* zinc-blende CdSe [F-43m]: DFT-HSE06 computed bandgap 1.5 eV; vs experiment: band gap 1.7 eV (sphalerite, 300 K, direct)
* tetragonal Ba2Cu3MgSb4 [P-4m2]: DFT-HSE06 computed bandgap 0.0 eV
* triclinic MnMo2O8Zn [P-1], (2+2) SL: PBEsol+DMFT (remark: doubtful: differences from other cells or methods may come from unequal k-meshes, smearings or other settings) computed bandgap 1.9 eV
* trigonal BiO3Y [P3m1], (1+1) SL: DFT-HSE06 computed bandgap 3.7 eV; vs experiment: BiO3Y (defective fluorite-type cubic, Fm-3m): smallest direct gap 3.6 eV (film, spectroscopic ellipsometry and optical transmission)